{"formula": "RuCoPtNi", "sg": "Pmmm", "case": "on the lattice of FeCoPtNi", "xc": "DFT (PBEsol)", "net moment [μB per atom]": 0.50}
{"formula": "L12 TaCo3", "sg": "Pm-3m", "xc": "PW91", "volume [Å³ per atom]": 12.0, "experimental value": "volume 12.36 Å³/atom (diffraction)"}
{"formula": "Si2GeO6", "sg": "C222", "xc": "rigid-ion Morse (force field)", "volume [Å³ per atom]": 14.9}
{"formula": "zinc-blende InP", "sg": "F-43m", "case": "+2% biaxial strain in the (001) plane, other dimensions held", "xc": "GFN1-xTB (tight binding)", "remark": "without LO-TO splitting", "top optical phonon [cm⁻¹]": 311, "experimental value": "unstrained InP (zinc blende, F-43m): highest zone-centre phonon 305 cm⁻¹ (single crystal, 300 K, Raman scattering)"}
{"formula": "NiPd2PtSi4", "sg": "Pm", "xc": "SevenNet-0 (machine-learned potential)", "energy of formation [eV per atom]": -0.56}
{"formula": "Mo2W2Ta", "sg": "C2/m", "case": "+1.6% biaxial strain in the (001) plane", "xc": "DFT-LDA", "density of states within about 0.2 eV of the Fermi level [states/eV per atom]": 0.451}
{"formula": "CrCl3", "case": "sheet", "xc": "r2SCAN meta-GGA", "largest spin moment on one atom [μB]": 2.913}
{"formula": "Ca2Rb2AsSb", "sg": "P4mm", "case": "+1.5% biaxial strain in the (001) plane, other dimensions held", "xc": "DFT (PBEsol)", "lowest optical phonon at the zone centre (negative if imaginary) [cm⁻¹]": 37.75}